Within PET-OMAD-S (machine-learned potential), Cu₇Cd [Fm3̄m, no. 225] is found to have a mean atomic volume of 12.4 Å^3/atom.
SrIrRhO6 [P-31m] was studied in r²SCAN, where its mean atomic volume equals 13.9 Å^3/atom.
NaCdF₃ [R3c, no. 161] (-2% uniaxial strain parallel to [112̄0]) was studied in GGA-PBEsol, where its mean atomic volume equals 14.3 Å^3/atom.
Within r²SCAN, LiCd₂GaSe₃S [Cm, no. 8] (Cm chemical order, 67% hetero-pairs) is found to have a mean atomic volume of 25.3 Å^3/atom.
La₂AgPb [Fm3̄m, no. 225] was studied in GGA-PBEsol, where its mean atomic volume equals 28.8 Å^3/atom.
ScInS2 [R3m] was studied in r²SCAN, where its mean atomic volume equals 22.7 Å^3/atom.
Within r²SCAN, SrCaPt4Sb4 [P4mm] is found to have a mean atomic volume of 23.1 Å^3/atom.
In the lab, BiNbO4 (P-1) shows a volume of 13.55 Å³/atom (diffraction). bismuth niobate [Cmcm, no. 63] was studied in PET-MAD-S 1.6 (machine-learned potential), where its mean atomic volume equals 17.6 Å^3/atom.
Within SevenNet-0 (machine-learned potential), MgTaOs2 [P4/mmm] (remark: doubtful: it relaxed to a cell whose proportions differ from the given one's by over 8%) is found to have a mean atomic volume of 16.5 Å^3/atom.
Within r²SCAN, MnRhCoGe [F4̄3m, no. 216] (+1% uniaxial strain parallel to [111]) is found to have a mean atomic volume of 12.9 Å^3/atom.
Within GGA-PBEsol, FrK₂Hg₃Sb₂ [R3̄m, no. 166] is found to have a mean atomic volume of 33.0 Å^3/atom.
Within LDA, ordered Zr₀.₅Hf₀.₅O₂ [R3̄m, no. 166] is found to have a mean atomic volume of 10.5 Å^3/atom.
Within r²SCAN, HFeOSe [Pm, no. 6] ((010) biaxial strain, ε = -1%) is found to have a mean atomic volume of 13.7 Å^3/atom.
Within PET-OMAD-S (machine-learned potential), LiCdInTe₂Se [P1, no. 1] (P1 chemical order, 50% hetero-pairs) is found to have a mean atomic volume of 30.7 Å^3/atom.
Within PET-MAD-S 1.6+D3(BJ) (machine-learned potential), C12H4P2Se2 [P-1] is found to have a mean atomic volume of 14.2 Å^3/atom.
CuGa₂PSe₂ [I4̄m2, no. 119] was studied in LDA, where its mean atomic volume equals 20.6 Å^3/atom.